monoclinic RbAgInF6 (No. 5) by r²SCAN (remark: without LO-TO splitting) → ω_max(Γ) 492 cm⁻¹
CaMgAsO4F (C2/c), at 12 GPa by GGA-PBEsol (remark: without LO-TO splitting) → ω_max(Γ) 894 cm⁻¹
tetragonal TaNbCo6Al4 (No. 139), -1.5% biaxial strain in the (001) plane by r²SCAN (remark: without LO-TO splitting) → ω_max(Γ) 429 cm⁻¹
Cu4SnSiS6 (Cm), -3.6% biaxial strain in the (001) plane, other dimensions held by PET-OMat-S (machine-learned potential) (remark: without LO-TO splitting) → ω_max(Γ) 543 cm⁻¹
tetragonal PtPd2Cd (No. 123) by PET-MAD-S 1.6 (machine-learned potential) (remark: without LO-TO splitting) → ω_max(Γ) 199 cm⁻¹
Al2S2Se (I41md) by PET-MAD-S 1.6 (machine-learned potential) (remark: without LO-TO splitting) → ω_max(Γ) 505 cm⁻¹
rhombohedral MgZn3S4 (No. 160), on the lattice of MgZn3Se4 by GGA-PBEsol (remark: without LO-TO splitting) → ω_max(Γ) 320 cm⁻¹
tetragonal Ga4PAs2Sb (No. 121) by PET-OMat-S (machine-learned potential) (remark: without LO-TO splitting) → ω_max(Γ) 331 cm⁻¹
rutile-type CaBr2 by r²SCAN (remark: without LO-TO splitting) → ω_max(Γ) 209 cm⁻¹
tetragonal WAl (No. 129) by PET-OMAD-S (machine-learned potential) (remark: without LO-TO splitting) → ω_max(Γ) 362 cm⁻¹
cubic WMnNiAl (No. 216) by MACE-MPA-0 (machine-learned potential) (remark: without LO-TO splitting) → ω_max(Γ) 308 cm⁻¹
MgLa2HfO6 (R-3) by GGA-PBEsol (remark: without LO-TO splitting) → ω_max(Γ) 707 cm⁻¹
tetragonal Ca2In2O5 (No. 121) by MACE-MPA-0 (machine-learned potential) (remark: without LO-TO splitting) → ω_max(Γ) 606 cm⁻¹
cubic Ba2GaSbO6 (No. 225) by LDA (remark: without LO-TO splitting) → ω_max(Γ) 749 cm⁻¹
Cs2TeF4Cl2 (I4/mmm) by optB88-vdW (remark: without LO-TO splitting) → ω_max(Γ) 470 cm⁻¹
monoclinic Hf3S4Te2 (No. 12), -2% biaxial strain in the (100) plane by rVV10 (remark: without LO-TO splitting) → ω_max(Γ) 319 cm⁻¹
trigonal ScGaAlN3 (No. 156), -0.5% uniaxial strain along [1-100] by r²SCAN (remark: without LO-TO splitting) → ω_max(Γ) 728 cm⁻¹
orthorhombic Zr2Ti3VO2 (No. 44), -3.6% uniaxial strain along [010] by GGA-PBEsol (remark: without LO-TO splitting) → ω_max(Γ) 565 cm⁻¹
orthorhombic Rb3InP2 (No. 72), on the lattice of K3InP2 by GGA-PBEsol (remark: without LO-TO splitting) → ω_max(Γ) 283 cm⁻¹
trigonal Sc3Rh2 (No. 164) by PET-OMat-S (machine-learned potential) (remark: without LO-TO splitting) → ω_max(Γ) 224 cm⁻¹
Cu3Au-type TaIr3, at 6 GPa by HISS (remark: without LO-TO splitting) → ω_max(Γ) 206 cm⁻¹
orthorhombic MgNb2O6 (No. 38) by GGA-PBEsol (remark: without LO-TO splitting) → ω_max(Γ) 971 cm⁻¹ [experiment: MgNb2O6 (Pbcn): highest zone-centre phonon 906.8 cm⁻¹ (powder, doped, Raman)]
rhombohedral In2Al3As2Sb3 (No. 160) by GGA-PBEsol (remark: without LO-TO splitting) → ω_max(Γ) 347 cm⁻¹
orthorhombic SrY2O4 (No. 63) by r²SCAN (remark: without LO-TO splitting) → ω_max(Γ) 601 cm⁻¹
orthorhombic Nb5Mn (No. 65) by GGA-PBEsol (remark: without LO-TO splitting) → ω_max(Γ) 256 cm⁻¹
rhombohedral In2Ga2S3Se (No. 160), +2% biaxial strain in the (0001) plane by SevenNet-0+D3(BJ) (machine-learned potential) (remark: without LO-TO splitting) → ω_max(Γ) 299 cm⁻¹
Y2S3 (Fddd) by GGA-PBEsol (remark: without LO-TO splitting) → ω_max(Γ) 327 cm⁻¹
trigonal HfW2O8 (No. 164), +0.8% biaxial strain in the (0001) plane by HSE06+D3 (remark: without LO-TO splitting) → ω_max(Γ) 1075 cm⁻¹
hexagonal AuAl (No. 191) by HSE (remark: without LO-TO splitting) → ω_max(Γ) 314 cm⁻¹
chalcopyrite-type CuPN2 by r²SCAN (remark: without LO-TO splitting) → ω_max(Γ) 1027 cm⁻¹
rhombohedral Mg3Ga2O6 (No. 160), -2.4% biaxial strain in the (0001) plane by GGA-PBEsol (remark: without LO-TO splitting) → ω_max(Γ) 711 cm⁻¹
PdTe2 (P-3m1) by rVV10 (remark: without LO-TO splitting) → ω_max(Γ) 168 cm⁻¹